With PET-MAD-S 1.6 (machine-learned potential), we obtain for Mg3Zn3S4Se2 (space group P3m1) (-2% uniaxial strain along [1-100]) a V/N of 22.1 Å³/atom.

Calculations on Li6UO6 (space group R-3m) (+1% uniaxial strain along [1-100]) with BEEF-vdW yield a V/N of 11.8 Å³/atom. In the lab, unstrained Li6UO6 (R-3m) shows a volume of 11.35 Å³/atom (diffraction).

With DFT-PBEsol, we obtain for Y2Ru3Au (space group R-3m) a V/N of 17.8 Å³/atom.

With DFT-r2SCAN, we obtain for BaZnO2 (space group P3121) (-2.4% biaxial strain in the (10-10) plane) a V/N of 16.5 Å³/atom. Measurements on unstrained BaZnO2 (P3121) find a volume of 17.00 Å³/atom (diffraction).